Simulation summary

crystal	symmetry	case	functional	remark	result	experiment
Eu2Si2O7	C2/m	-	the free ion's multiplets	-	effective magnetic moment of the free f ion at 300 K 3.1 Bohr magnetons	-
cubic K2LiAlF6	Fm-3m	-	PBE0	-	E_f -3.35 eV/atom	-
orthorhombic BiMnO3	-	-	r2SCAN+U+rVV10	-	largest local moment 3.39 Bohr magnetons; magnetization 0.77 T; energy by which FM order is favored over the best competing order 11 meV per magnetic atom	BiMnO3 (C2/c): net moment 0.78 μB/atom (at 5 K); BiMnO3 (monoclinic perovskite, C2): ordered moment 3.2 μB (for Mn, 20 K, neutron powder diffraction)
MoTcO4Cl2	P21/m	-	r2SCAN+rVV10	-	average volume per atom 20.9 Å^3/atom	-
CoAuO2	R-3m	no spin	r2SCAN+U	-	bulk modulus 213 GPa	-
BeB7	Ima2	-	r2SCAN+rVV10	-	net magnetic moment μ 0.00 μB/atom	-
A15 Nb3Al	Pm-3n	-	r2SCAN meta-GGA	-	average volume per atom 17.4 Å^3/atom	-
Co3PtN	Pm-3m	-	r2SCAN meta-GGA	-	ρ_calc 11.77 g/cc; energy above the lowest-energy combination of other phases 58 meV atom⁻¹; crystal binding energy relative to isolated atoms 4.97 eV/atom; density of states at the Fermi energy 0.86 per eV per atom	-
AlF3	R-3m	-	r2SCAN meta-GGA	-	net magnetic moment μ 0.00 μB/atom	-
Tm2LuScO6	R3	-	HSE06 hybrid DFT	4f levels left out	calculated lowest direct bandgap 6.29 eV	-
CsPaSe3	R-3m	-	r2SCAN+rVV10	-	calculated bandgap 0.93 eV	-
CdVO3	Pnma	-	r2SCAN+U	-	net magnetic moment μ 0.20 μB/atom	net moment 0.2 μB/atom (roughly, at 2 K, by SQUID magnetometry, on a polycrystal)
Ni3Pt2O8	C2/m	-	r2SCAN+U	-	average volume per atom 11.5 Å^3/atom	-
2H-MoTe2	-	-	r2SCAN+D4	-	ρ_calc 7.51 g/cc; energy above the lowest-energy combination of other phases -80 meV atom⁻¹	density 7.7 g/cm³ (hexagonal, 298 K)
SrPt2Al2	P4/nmm	-	r2SCAN meta-GGA	-	average volume per atom 19.8 Å^3/atom	-
K2MnSe2	Ibam	-	DFT (PBE)	-	average volume per atom 30.4 Å^3/atom	volume 30.44 Å³/atom (diffraction)
Cs2PbCdF6	Fm-3m	-	DFT (PBE)	-	net magnetic moment μ 0.00 μB/atom	-
Li3Fe2V3O8	P-1	-	r2SCANh	-	electronic band gap (r2SCANh hybrid meta-GGA) 1.22 eV; offset of the lowest direct bandgap above the fundamental bandgap with the r2SCANh hybrid functional 0.00 eV	-
ordered SeBr1.5Cl0.5	R3	-	HSE06 hybrid DFT	-	calculated lowest direct bandgap 2.75 eV	-
TiO2	P-31m	-	r2SCANh	-	calculated lowest direct bandgap 3.26 eV; ρ_calc 4.38 g/cc	TiO2 (anatase, I41/amd): smallest direct gap 3.5 eV; TiO2 (rutile, P42/mnm): density 4.17 g/cm³
BaZn(CO3)2	P212121	-	r2SCANh	-	average volume per atom 13.0 Å^3/atom	-
ScHS	P-6m2	-	r2SCAN+rVV10	-	net magnetic moment μ 0.00 μB/atom	-
Li2YScO4	P2/c	-	r2SCAN meta-GGA	-	average volume per atom 11.4 Å^3/atom	-
Mn7O8	C2	-	r2SCAN+U	-	E_f -1.83 eV/atom	-
Ag2RuTaO6	P21/c	-	r2SCAN meta-GGA	-	largest local moment 1.33 Bohr magnetons; magnetization 0.00 T; spin polarization ratio at the Fermi energy (absolute value) 0.0 %; energy by which FM order is favored over the best competing order -121.7 meV per magnetic atom	-
CsBa2IO6	P4/nmm	-	DFT (PBE)	-	net magnetic moment μ 0.00 μB/atom	-
PdRuF6	R-3	element: Ru	PBEsol+U+V (U and V by linear response)	-	highest PBEsol+U+V on-site magnetic moment 1.41 Bohr magnetons	-
HfRhAu	P4/nmm	-	r2SCAN meta-GGA	-	ρ_calc 15.27 g/cc; crystal binding energy relative to isolated atoms 5.80 eV/atom; density of states at the Fermi energy 0.51 per eV per atom	-
SbAs3Se6	P21	-	r2SCAN+rVV10	-	ρ_calc 5.02 g/cc; crystal binding energy relative to isolated atoms 2.97 eV/atom	-
K2B12H12	Fm-3	-	DD-r2SCANH	-	calculated bandgap 8.66 eV	-
CoMoI5	C2/m	-	r2SCAN+U+rVV10	-	largest local moment 2.60 Bohr magnetons; magnetization 0.00 T; energy by which FM order is favored over the best competing order -16 meV per magnetic atom	-
LiSrScTe3	Cmcm	-	r2SCAN+rVV10	-	calculated lowest direct bandgap 1.04 eV	-